Simulation summary

With DFT (PBE), we obtain for a nanosheet of LaYGeI2 (biaxial in-plane strain ε = -0.75%) an energy relative to the unstrained cell of 0.968 meV/atom and a mean in-plane stress, positive in tension of -0.575 N/m.
Calculations on Cs2LiIrC6N6 in Fm-3m with MACE-MPA-0 (machine-learned potential) yield a volume of 19.8 Å³/atom. Experimentally, it has a volume of 19.25 Å³/atom (diffraction).
With rev-vdW-DF2, we obtain for tetragonal PtS (biaxial ε∥ = +1.5%, (100) plane) (remark: without LO-TO splitting) a highest zone-center phonon frequency of 447 cm-1.
With PBEsol+D3(BJ), we obtain for Ga3AlP2As2 in Amm2 (-2.4% [010] uniaxial strain) a calculated band gap of 0.93 eV.